First-principles data

* InTiO3 (space group R3c, no. 161): PW91 density of states within about 0.4 eV of the Fermi energy 0.499 states/eV per atom, spin polarization ratio near the Fermi energy 49.84 %, maximum local spin moment 0.462 μB
* Cr2MnO4 (space group F-43m, no. 216), Ge substitutional on Cr (GeCr), 1 out of 8: DFT (PBEsol) total spin magnetic moment of the cell 20.06 μB, maximum local spin moment 3.753 μB
* Bi2Se3O10 (space group C2/c, no. 15), neutral O vacancy (VO) (site 2 of 5), 30-atom supercell, elemental reference states: revPBE+D3(BJ) (remark: doubtful: it includes the strain energy of another functional's geometry) defect formation energy 0.74 eV
* Al2GaInO6 (space group R3, no. 146), Zn substitutional on Ga (ZnGa), 1 out of 4: DFT-LDA (remark: doubtful: a missing or small moment may come from starting with too little spin, or none) total spin magnetic moment of the cell 0.000 μB, maximum local spin moment 0.000 μB
* Al2GaInSe2S4 (space group Pm, no. 6): DFT (PBEsol) average distance from Se to its 2 nearest neighbors 2.369 angstrom, average distance from S to its 2 nearest neighbors 2.353 angstrom
* AlGaTeO6 (space group P-42_1m, no. 113): SevenNet-l3i5 (machine-learned potential) volume 10.4 Å³ per atom
* SnPb4SeTe4 (space group R3m, no. 160): DFT (PBEsol) (remark: doubtful) CBM effective mass 0.12 m_e
* Al2NP (space group R3m), (11-20) surface, 6.9 Å film: PBE+D3(BJ) (remark: doubtful: it includes the strain energy of another functional's geometry) surface formation energy 0.82 J/m2
* chalcopyrite ZnGeAs2: GLLB-SC calculated band gap 0.76 eV; vs expt.: band gap = 1.15 eV (chalcopyrite, 300 K)
* Al2CuIr (space group Cmme, no. 67), neutral antisite Cu on the Ir sublattice (CuIr), periodic cell with 32 atoms: r2SCAN meta-GGA density of states within about 0.4 eV of the Fermi energy 0.183 states/eV per atom
* Sn2Zn3MgSi2N8 (space group C2, no. 5): vdW-DF2 calculated band gap 1.71 eV
* SiS2-type BeBr2: r²SCAN+D3(BJ) volumetric mass density 3.539 g/cc, mean distance to the closest neighbouring atom 2.189 angstrom, cell parameter a 5.512 angstrom, length of lattice vector b 10.40 angstrom, unit-cell edge length c 5.526 angstrom, average distance from Br to its 2 nearest neighbors 2.189 angstrom; vs expt.: density = 3.465 g/cm³ (orthorhombic, 298 K), a = 5.569, b = 10.405, c = 5.543 Å (diffraction, on the paper's own axes)